DFT results

With r2SCAN+SOC, we obtain for NaHf₂(AsO₄)₃ in No. 167 a r2SCAN gap with the coupling of 4.97 eV.

With r2SCAN+SOC, we obtain for CdI2-type MgI2 in P-3m1 a r2SCAN gap with the coupling of 3.79 eV.

With r2SCAN+SOC, we obtain for C₁₀H₂₆O₆P₂Sn in No. 2 a r2SCAN gap with the coupling of 5.95 eV.

With r2SCAN+SOC, we obtain for BaCaHgSb₂ in No. 36 a r2SCAN gap with the coupling of 0.28 eV.

With r2SCAN+SOC, we obtain for PbBi₂Po₂S₂ in No. 166 a r2SCAN gap with the coupling of 0.06 eV.

Calculations on K₆GaAs₃ in No. 11 with r2SCAN+SOC yield a r2SCAN gap with the coupling of 0.77 eV.

With r2SCAN+SOC, we obtain for Ca2TeF2 in I4/mmm a r2SCAN gap with the coupling of 2.01 eV.

Calculations on palmierite-type Ba₃V₂O₈ with r2SCAN+SOC yield a r2SCAN gap with the coupling of 4.18 eV. When Ba3V2O8 (R-3m) is measured, the optical gap is 3.57 eV (powder, diffuse reflectance edge).

With r2SCAN+SOC, we obtain for CdGeN₂ in No. 122 a r2SCAN gap with the coupling of 1.23 eV.

Calculations on ordered Mg₀.₈Zn₀.₂Se in No. 160 with r2SCAN+SOC yield a r2SCAN gap with the coupling of 2.47 eV.

With r2SCAN+SOC, we obtain for KTlIn2I4 in P2/m a r2SCAN gap with the coupling of 1.73 eV.

With r2SCAN+SOC, we obtain for RaSr₃Ti₄O₁₂ in No. 123 a r2SCAN gap with the coupling of 2.17 eV.

Calculations on Ba₅As₃H in No. 193 with r2SCAN+SOC yield a r2SCAN gap with the coupling of 0.90 eV.

Calculations on Zn₂WMoN₄ in No. 187 with r2SCAN+SOC yield a r2SCAN gap with the coupling of 0.43 eV.

With r2SCAN+SOC, we obtain for Cu6GeMoS8 in P63mc a r2SCAN gap with the coupling of 1.02 eV.

With r2SCAN+SOC, we obtain for CsCuGeF₆ in No. 5 a r2SCAN gap with the coupling of 2.03 eV.